DFT results

Si2GeN4 (space group P2_1/m), C(N) (site 2 of 4), sublattice concentration 1/16 by HSE06@PBE → theoretical largest gap near E_F 2.650 eV, theoretical highest occupied to lowest unoccupied eigenvalue gap 1.984 eV, total spin magnetic moment of the cell 1 μ_B, largest atomic spin magnetic moment 0.233 μ_B
ordered Bi2S1.5Se1.5 (space group Pm), In(Bi) (site 7 of 8), sublattice concentration 1/16 by HSE06@PBE → theoretical largest gap near E_F 1.571 eV, theoretical highest occupied to lowest unoccupied eigenvalue gap 1.571 eV
hexagonal diamond Si, at a (0001) biaxial strain of -1.5% by PBEsol → theoretical largest gap near E_F 0.299 eV, theoretical highest occupied to lowest unoccupied eigenvalue gap 0.299 eV [experiment: unstrained Si (4-layer polytype, P63/mmc): band gap = 1.2 eV (optical transmission)]
brucite H2MgO2 (space group P-3m1) by HSE06@PBE → theoretical largest gap near E_F 6.404 eV, theoretical highest occupied to lowest unoccupied eigenvalue gap 6.404 eV
ZrSiC2 (space group P3m1), La(Zr) (site 1 of 2), sublattice concentration 1/8 by PBE → theoretical largest gap near E_F 0.506 eV, theoretical highest occupied to lowest unoccupied eigenvalue gap 0.056 eV
ordered Sn0.2Si0.8C (space group R3m) by PBE+D3(BJ) → theoretical largest gap near E_F 1.015 eV, theoretical highest occupied to lowest unoccupied eigenvalue gap 1.015 eV
WMoSe2Te2 (space group P-6m2), neutral Se-on-W antisite, 24-atom cell by r2SCANh (remark: doubtful) → theoretical largest gap near E_F 0.610 eV
AlBN2 (space group Pmc21) by PBE0 → theoretical largest gap near E_F 6.227 eV, theoretical highest occupied to lowest unoccupied eigenvalue gap 6.227 eV